Simulation summary

KMn4AsSe3 in I-4m2 by r2SCAN meta-GGA -> density 3.84 g/cm³, cohesive energy 3.59 eV/atom
tetragonal Ag2 Br4 Cd1 in I-4 by r2SCAN+rVV10 -> density 5.12 g/cm³, cohesive energy 2.57 eV/atom
tetragonal Ge2 La1 Li2 in I4/mmm by r2SCAN meta-GGA -> magnetic moment 0.00 μB per atom
YNi9Si4 in I4/mcm by r2SCAN meta-GGA -> formation energy -0.58 eV per atom
cubic Lu1 O6 Sb1 Sr2 in Fm-3m by r2SCANh -> volume 13.8 Å³ per atom
BaRh2Si2 in I4/mmm by r2SCAN meta-GGA -> formation energy -0.94 eV per atom
orthorhombic lanthanum ytterbium oxide in Pnma by r2SCAN meta-GGA -> volume 14.8 Å³ per atom; vs measured: LaYbO3 (Pna21): volume 14.65 Å³/atom (diffraction)
PON in Cc by r2SCAN meta-GGA -> energy above competing phases -53 meV/atom
MgZrRu2 in Fm-3m by r2SCAN meta-GGA -> density 8.24 g/cm³, energy above competing phases 98 meV/atom, cohesive energy 5.32 eV/atom, states at Fermi level 0.84 per eV per atom
monoclinic F4 Li1 Tm1 in P2₁/m by a learned potential, which relaxed it where DFT didn't -> volume, as a learned potential alone relaxes it 10.84 Å³ per atom, formation energy, as a learned potential alone relaxes it -3.968 eV per atom, energy above rivals, as a learned potential alone relaxes it 64 meV per atom
cubic H6 Mg1 Na1 Ni1 in F-43m by r2SCAN meta-GGA -> magnetic moment 0.00 μB per atom
monoclinic Cl4 Nb1 S4 V1 in C2 by r2SCAN+rVV10 -> magnetic moment 0.00 μB per atom